TASK run on TiIrCdAl (F-43m) finished: calculated smallest direct gap = 1.183 eV
sX-LDA run on InAu2AsTe4 (P1, No. 1) finished: calculated smallest direct gap = 0.745 eV
HSE06 hybrid DFT run on KCuCl2 (I-42d) finished: calculated smallest direct gap = 2.999 eV
HSE06 hybrid DFT run on BaSe2 (I4/mcm, No. 140), on the lattice of CaSe2 finished: calculated smallest direct gap = 2.368 eV
DD-RSH-CAM run on chalcostibite CuSbS2, +1% uniaxial strain along [001], other dimensions held finished: calculated smallest direct gap = 1.695 eV [observed: unstrained CuSbS2 (orthorhombic chalcostibite, Pnma): smallest direct gap 1.41 eV (powder, UV-VIS-NIR diffuse reflectance)]
HSE06 hybrid DFT run on ZnSiN2 (R3m, No. 160), at 9 GPa finished: calculated smallest direct gap = 2.263 eV
r2SCAN meta-GGA run on In4AlPAs4 (Imm2, No. 44), +3% uniaxial strain along [100], other dimensions held finished: calculated smallest direct gap = 0.416 eV
HSE06 hybrid DFT run on Cs2GeCl5Br (I4mm, No. 107), +1.6% uniaxial strain along [110], other dimensions held finished: calculated smallest direct gap = 3.238 eV
DD-RSH-CAM run on ScIn2N3 (P3m1, No. 156), -2% biaxial strain in the (0001) plane finished: calculated smallest direct gap = 1.664 eV
HSE06 hybrid DFT run on Mg2Cd2ZnTe5 (R3m, No. 160) finished: calculated smallest direct gap = 1.984 eV
r²SCAN+rVV10+SOC run on Ag2SnGeCl6 (R3, No. 146) finished: calculated smallest direct gap = 3.356 eV
rev-vdW-DF2 run on BaGaAlSe4 (P4/nbm, No. 125), -1.5% biaxial strain in the (001) plane finished: calculated smallest direct gap = 1.954 eV
r²SCAN+D3(BJ) run on LiTaIrAl (F-43m), +4.5% biaxial strain in the (001) plane, other dimensions held finished: calculated smallest direct gap = 1.440 eV
B1WC run on HfSnS4 (I-4, No. 82) finished: calculated smallest direct gap = 2.717 eV
HSE06 hybrid DFT run on AuIrS2 (R-3m, No. 166) finished: calculated smallest direct gap = 2.584 eV
HSE06 hybrid DFT run on Ba4CaTe5 (R-3m) finished: calculated smallest direct gap = 2.804 eV
r²SCAN+rVV10+SOC run on Zn4SSe2Te (I-42m, No. 121) finished: calculated smallest direct gap = 1.778 eV
HSEsol+SOC run on Mg2In3GaO8 (R-3m), -1.2% biaxial strain in the (11-20) plane finished: calculated smallest direct gap = 3.599 eV
r²SCANh run on In3Ga2AlP6 (C222, No. 21) finished: calculated smallest direct gap = 2.120 eV
vdW-DF-cx run on Ca2NF (R-3m, No. 166) finished: calculated smallest direct gap = 2.133 eV
vdW-DF3-opt2 run on K2CdZrO4 (I-4, No. 82), on the lattice of K2CdTiO4 finished: calculated smallest direct gap = 3.233 eV
HSE06 hybrid DFT run on Cd2Hg2ZnS5 (R3m, No. 160), +0.75% biaxial strain in the (0001) plane finished: calculated smallest direct gap = 1.161 eV, total energy per atom referenced to zero strain = 0.882 meV per atom, average in-plane stress (σxx + σyy)/2 (tensile > 0) = 0.766 GPa
GW (G0W0@HSE06) run on K2Na2HgAs2 (R-3m, No. 166) finished: calculated smallest direct gap = 1.816 eV
CAM-B3LYP run on ordered Cd0.6Hg0.4S (R3m, No. 160) finished: calculated smallest direct gap = 3.587 eV
r²SCAN+SOC run on CsGeSbI6 (P312, No. 149), on the lattice of TlGeSbI6 finished: calculated smallest direct gap = 2.135 eV
HSE06 hybrid DFT run on ZnGa2SiN4 (I-42m, No. 121) finished: calculated smallest direct gap = 3.943 eV
HSE06 hybrid DFT run on PoGa2S4 (I4/m) finished: calculated smallest direct gap = 2.887 eV
B3LYP run on CsLuO2 (P63/mmc) finished: calculated smallest direct gap = 4.841 eV
TPSSh run on LiNbO3-type ZnTiO3 (R3c), -4.5% uniaxial strain along [0001] finished: calculated smallest direct gap = 4.019 eV [observed: unstrained ZnTiO3 (R-3): band gap 3.1 eV]
HSE06 hybrid DFT run on CsLiHfF6 (P312, No. 149) finished: calculated smallest direct gap = 9.142 eV
B1WC run on NaAsS2 (Pm, No. 6), on the lattice of NaSbS2 finished: calculated smallest direct gap = 1.147 eV [observed: unstrained NaAsS2 (P21/c): band gap 2.23 eV]
HSEsol run on LuScTa2O8 (C2), on the lattice of YLuTa2O8 finished: calculated smallest direct gap = 5.485 eV